DFT results

KAgCl₂ (R3̄m), cell parameters taken from KAuCl₂ by DD-RSH-CAM -> calculated smallest direct gap 8.093 eV
CaTiN₂ (Pmmn) by HSE06 -> calculated smallest direct gap 1.753 eV
CdHgSeTe (R3m), +1% biaxial strain in the (0001) plane by HSE06 -> calculated smallest direct gap 0.218 eV, energy relative to the unstrained cell 1.585 meV/atom, mean in-plane stress, positive in tension 0.781 GPa
Cs₂Se (Fm3̄m), cell parameters taken from Cs₂S by HSE06 -> calculated smallest direct gap 3.467 eV
CaWO₄ (I4₁/a) by RS-DDH -> calculated smallest direct gap 6.715 eV
In2Al2P3As (P-4m2), on the lattice of In2Ga2P3As by HSE06 -> calculated smallest direct gap 1.893 eV
CS₂ (R3̄c) by HSE06+D3(BJ) -> calculated smallest direct gap 3.919 eV
Mg₂CdHg₄S₇ (R3m) by HSE12s -> calculated smallest direct gap 1.190 eV
In4Al2NP5 (Pm) by HISS -> calculated smallest direct gap 0.829 eV, hole mass (harmonic mean over directions) 0.263 m_e
CuIn₂AsSe₂ (I4̄m2) by B3PW91 -> calculated smallest direct gap 0.594 eV
Rb₂CaCd₂Te₄ (C2/m), cell parameters taken from Cs₂CaCd₂Te₄ by r2SCAN -> calculated smallest direct gap 1.871 eV
Zn2Cd3SSe4 (Imm2), +1.5% biaxial strain in the (001) plane, other dimensions held by HSE06 -> calculated smallest direct gap 1.751 eV, energy relative to the unstrained cell 4.242 meV/atom, mean in-plane stress, positive in tension 1.698 GPa
Sc₂GaAlN₄ (P2/m) by HSE06 -> calculated smallest direct gap 2.269 eV
HgCd3ZnTe5 (R3m) by r²SCAN0 -> calculated smallest direct gap 1.938 eV
Mg2SeTe (I-42d), -1.2% biaxial strain in the (001) plane by PBE0-1/3+SOC -> calculated smallest direct gap 4.261 eV
ZnV₂O₆ (C2), (100)-plane biaxial strain: -1.5% by B3LYP -> calculated smallest direct gap 4.348 eV; vs measured: unstrained ZnV2O6 (C2/m): smallest direct gap 2.6 eV (powder, diffuse reflectance)
LaScSe3 (Pnma) by r²SCAN+SOC -> calculated smallest direct gap 1.541 eV
InAl₄As₄Sb (I4̄m2) by r2SCAN -> calculated smallest direct gap 1.345 eV
Bi₂SeO₆ (Ccce) by PBEsol -> calculated smallest direct gap 2.176 eV
AgCaYF6 (P3) by WC -> calculated smallest direct gap 3.606 eV
Si₃GeC₆ (Cm) by RS-DDH -> calculated smallest direct gap 1.788 eV
MgZn₂O₃ (Imm2) by LAK -> calculated smallest direct gap 2.203 eV; vs measured: MgZn2O3 (alloy, P63mc): band gap 3.99 eV (film, optical transmission)
PbSn₄SeTe₄ (I4mm), (100)-plane biaxial strain: +1% by r²SCANh -> calculated smallest direct gap 0.654 eV
zinc-blende BP, +4.5% shear deformation between [001] and [110] by RS-DDH -> calculated smallest direct gap 3.537 eV; vs measured: BP (F-43m): smallest direct gap 4.25 eV (film, photo- and electroreflectance)
AuInTe2 (P1), -1.6% biaxial strain in the (001) plane by MS0 -> calculated smallest direct gap 1.178 eV
InCuS2 (P3m1), on the lattice of YCuS2 by r2SCAN -> calculated smallest direct gap 0.454 eV; vs measured: unstrained InCuS2 (I-42d): band gap 1.53 eV (bulk)
zinc-blende SiGe, (110)-plane biaxial strain: -1.2% by GFN1-xTB (tight binding) -> calculated smallest direct gap 1.739 eV
Cs₄H₂ClBr (P2/m), at 6 gigapascals by MN15 -> calculated smallest direct gap 4.752 eV
Cd₅SSe₃Te (Imm2) by SG4 -> calculated smallest direct gap 0.463 eV
K₃RbBeP₂ (R3m) by r²SCAN0 -> calculated smallest direct gap 2.734 eV
Zr₃GeO₈ (P4̄3m) by HSE06 -> calculated smallest direct gap 5.795 eV, shear modulus (Hill average) 101.1 GPa, Young's modulus (Hill average) 266.0 GPa, elastic constant C11 407.1 GPa, elastic constant C12 157.4 GPa, elastic constant C44 87.71 GPa
InSnTe (R3̄m) by HSE06 -> calculated smallest direct gap 0.332 eV, hole mass (harmonic mean over directions) 0.077 m_e